First-principles data

compound  space group  system  method  remark  result  experimental value
cubic Au7Ge  Fm-3m  -  OFR2  -  calculated band gap Eg 0.0 eV  -
tetragonal LaAg2Al2  I4/mmm  -  PET-MAD-S 1.6 (machine-learned potential)  doubtful: it relaxed to a cell whose proportions differ from the given one's by over 8%  formation enthalpy -0.4 eV per atom  -
monoclinic YLuZn2P2O2  P2/m  -  WC  -  calculated band gap Eg 1.0 eV  -
orthorhombic YTaIr2Sb2  Pmn21  -  mBEEF  -  hole effective mass (harmonic mean over directions) 0.715 m0  -
hexagonal SrNiCuSi  P63mc  +1.6% uniaxial strain along [11-20]  r2SCAN meta-GGA  -  a-axis length 4.059 Å; length of lattice vector c 10.58 Å; crystal density 5.181 g/cm^3; average nearest-neighbor distance ⟨dNN⟩ 2.511 Å; minimum distance from Cu to its nearest neighbors 2.379 Å; longest Cu bond length in the first coordination shell 2.468 Å  -
tetragonal Ni3Mg  I4/mmm  -  PBEsol+SOC  doubtful: the average over energy may be far from the value at the Fermi level itself, and can even change the other way  D(E) averaged from about 0.2 eV below to about 0.2 eV above EF 1.236 states/eV per atom  -
trigonal Co6PtGe4  P3m1  +3% biaxial strain in the (0001) plane, other dimensions held  PET-OMat-S (machine-learned potential)  -  ΔE vs. the undeformed cell 26.46 meV atom⁻¹; avg. in-plane stress (+ = tension) 9.897 GPa  -
tetragonal VCoGe  P4/nmm  -  DFT-LDA  -  D(E) averaged from about 0.2 eV below to about 0.2 eV above EF 0.489 states/eV per atom  -
cubic BaSrCrNbO6  F-43m  spins ferromagnetic  r2SCAN meta-GGA  -  largest atomic spin magnetic moment 2.767 Bohr magnetons  -
V2WSi6  C222  +2% uniaxial strain along [001]  r2SCAN meta-GGA  -  D(E) averaged from about 0.2 eV below to about 0.2 eV above EF 0.477 states/eV per atom; ΔE vs. the undeformed cell 6.577 meV atom⁻¹; uniaxial stress (tension positive) 7.785 GPa  -
CsRbSn2O3  R-3m  -  DFT (PBEsol)  -  volume per atom 24 Å³/atom  -
tetragonal ScPb2TaO6  I4/m  -  DD-r2SCANH  -  calculated band gap Eg 3.8 eV  -
rhombohedral Nb5CN4  R-3m  at 6 GPa  DFT-LDA  doubtful  D(E) averaged from about 0.2 eV below to about 0.2 eV above EF 0.462 states/eV per atom  -
orthorhombic CoNi  Pmma  at 20 GPa  DFT (PBEsol)  -  volume per atom 10 Å³/atom  -
trigonal TaW2S4Se2  P3m1  +2.25% biaxial strain in the (0001) plane  rev-vdW-DF2  -  calculated band gap Eg 0.0 eV  -
Fe2CoNi4  Imm2  -  HSE06 hybrid DFT  doubtful: it includes the strain energy of another functional's geometry  formation enthalpy -0.1 eV per atom  -
hexagonal URu4B  P6/mmm  -  DFT-LDA  doubtful: it includes the strain energy of another functional's geometry  formation enthalpy 0.0 eV per atom  -
trigonal PbP2O6F2  P-3  -  DFT-LDA  -  electron effective mass m* 1.50 m0  -
monoclinic Cd2Zn2Se3Te  C2  +1% biaxial strain in the (001) plane, other dimensions held  HSE06 hybrid DFT  -  calculated smallest direct gap 1.625 eV; hole effective mass (harmonic mean over directions) 0.268 m0; ΔE vs. the undeformed cell 1.559 meV atom⁻¹; avg. in-plane stress (+ = tension) 1.134 GPa  -
CdTa2Mo  P4/mmm  -  r2SCAN meta-GGA  -  calculated band gap Eg 0.0 eV  -
trigonal ZrSnPtS6  P3m1  -  r2SCAN+rVV10  -  formation enthalpy -1.0 eV per atom  -
Te  Pm-3m  at 3 GPa  HSE06 hybrid DFT  -  calculated band gap Eg 0.0 eV  Te (P3121) at ambient pressure: band gap 0.33 eV
trigonal Nb2Sn2S7Se  P3m1  -  r2SCAN+rVV10  -  bulk modulus K 40 GPa  -
AgCd2GaSe4  Cm  +1% biaxial strain in the (010) plane  SevenNet-0+D3(BJ) (machine-learned potential)  -  ΔE vs. the undeformed cell 0.931 meV atom⁻¹; avg. in-plane stress (+ = tension) 0.569 GPa  -